DFT results

Y3Pd2 (space group #148)
functional: DFT-PBEsol
mass per unit volume: 6.74 g/cc
DOS at E_F: 1.07 per eV per atom

monoclinic gallium(III) sulfide
functional: DFT-PBE
mass per unit volume: 3.42 g/cc
decomposition energy (negative if stable): -21 meV per atom
E_coh per atom: 3.56 eV per atom
experiment: density 3.65 g/cm³ (298 K), cohesive energy 3.92 eV per atom (heats of formation)

Rb2In4O7 (space group P-31m)
functional: DFT-r2SCAN
maximum eigenvalue of the hole effective-mass tensor: 4.82 m₀
m*_DOS,h: 10.62 m₀
energy separation to the next band at the valence band maximum: 0.00 eV
minimum energy spacing between the highest and second-highest valence bands near the band edge: 0.00 eV

LiFe2OF5 (space group #109)
functional: r2SCAN+U
mass per unit volume: 3.93 g/cc
decomposition energy (negative if stable): 2 meV per atom

CaCdF4 (space group #141)
functional: DFT-r2SCAN
volume: 13 Å^3/atom

Eu4As2O (space group #139)
functional: r2SCAN+rVV10
formation enthalpy: -1.9 eV per atom

lithium dihydrogen phosphate (space group #43)
functional: DFT-r2SCAN
volume: 9 Å^3/atom
experiment: LiH2PO4 (Pna21): volume 10.29 Å³/atom (diffraction)

BaCuSi3 (space group #107)
functional: DFT-r2SCAN
magnetization M: 0.0 μB per atom

TiSI (space group #59)
functional: r2SCAN+rVV10
remark: the magnetic order is undecided
max. atomic moment: 0.29 Bohr magnetons
net magnetization: 0.00 T
absolute DOS spin polarization at E_F: 0.0 %
magnetic energy difference ΔE = E_other − E_FM (lowest-energy other order): -3.7 meV per magnetic atom

K2BaWO5 (space group Imm2)
functional: DFT-r2SCAN
volume: 17 Å^3/atom

PSeS (space group Fdd2)
functional: DFT-r2SCAN
formation enthalpy: -0.1 eV per atom

Th2Ru2Sn (space group Cmmm), no spin
functional: DFT-r2SCAN
formation enthalpy: -0.6 eV per atom

Li4H2B4O9 (space group #5)
functional: DFT-r2SCAN
electronic dielectric permittivity ε_el (r2SCAN meta-GGA): 2.69

MnCoAs (space group #216)
functional: DFT-r2SCAN
magnetization M: 1.0 μB per atom

cinnabar (HgS) (space group P3121)
functional: HSEsol
magnetization M: 0.0 μB per atom

Li2SnV3O8 (space group #9)
functional: r2SCAN+U
calculated band gap: 0.9 eV

double perovskite Ba2LuNbO6
functional: DFT-r2SCAN
electronic dielectric permittivity ε_el (r2SCAN meta-GGA): 4.54

sodium uranate(V) (space group #62)
functional: r2SCAN+U
max. atomic moment: 0.92 Bohr magnetons
net magnetization: 0.00 T
magnetic energy difference ΔE = E_other − E_FM (lowest-energy other order): -11 meV per magnetic atom
experiment: ordered moment 0.2 μB (for U, low-temperature neutron powder diffraction)

Pd4SbTe7 (space group #146)
functional: vdW-DF-cx
mass per unit volume: 8.37 g/cc
decomposition energy (negative if stable): 27 meV per atom
DOS at E_F: 0.52 per eV per atom

LiThZn2Si2 (space group #164)
functional: DFT-PBE
volume: 18 Å^3/atom

Ni2MoO5 (space group #141)
functional: r2SCAN+U
largest altermagnetic band splitting: 0.17 eV
energy of the lowest non-altermagnetic order relative to the lowest altermagnetic order: 9.3 meV per magnetic atom

Lu4AgCu3O12 (space group #6)
functional: DFT-PBEsol
mass per unit volume: 8.43 g/cc

rubidium tetraselenotungstate (space group #12)
functional: DFT-PBE
formation enthalpy: -0.8 eV per atom

NiAs-type RhBi
functional: DFT-r2SCAN
magnetization M: 0.0 μB per atom

Zr2SnGeTe2 (space group #139)
functional: DFT-r2SCAN
calculated band gap: 0.0 eV

Pb2(BO3)I (space group #150)
functional: DFT-PBE
volume: 24 Å^3/atom

K5CoO2Te (space group #123)
functional: r2SCAN+rVV10
mass per unit volume: 2.71 g/cc
decomposition energy (negative if stable): -38 meV per atom
E_coh per atom: 3.24 eV per atom

Cs4Sb2S5 (space group #5)
functional: DFT-r2SCAN
mass per unit volume: 3.54 g/cc
decomposition energy (negative if stable): 8 meV per atom
E_coh per atom: 3.11 eV per atom

B3O3N (space group #160)
functional: DFT-PBE
volume: 7 Å^3/atom

BiSbTeSe2 (space group R3m)
functional: r2SCAN+D4
mass per unit volume: 6.77 g/cc
decomposition energy (negative if stable): 48 meV per atom

RbRuO4 (space group #62)
functional: DFT-r2SCAN
mass per unit volume: 3.87 g/cc
decomposition energy (negative if stable): -11 meV per atom
E_coh per atom: 4.29 eV per atom

YbZn2As2 (space group #164)
functional: DFT-r2SCAN
magnetization M: 0.0 μB per atom